First-principles data

NiCu₇ in C2/m, #12, +2.4% biaxial strain in the (001) plane; PET-OMat-S (machine-learned potential); energy relative to the unstrained structure 10.95 meV/atom; average in-plane stress (σxx + σyy)/2 (tensile > 0) 5.896 GPa
Sn₂Sb₂Se₅ in Cm, #8, +2.4% biaxial strain in the (001) plane; PET-OMat-S (machine-learned potential); average volume per atom 30.4 Å³ per atom
H₂NbBiO₆ in R3̄, #148; MACE-MPA-0 (machine-learned potential); heat of formation -1.35 eV/atom
ruthenium metal in Fm3̄m, #225, at 4 GPa; r²SCAN; average volume per atom 13.5 Å³ per atom; vs experimental value: Ru (P63/mmc) at ambient pressure: volume 13.57 Å³/atom (diffraction)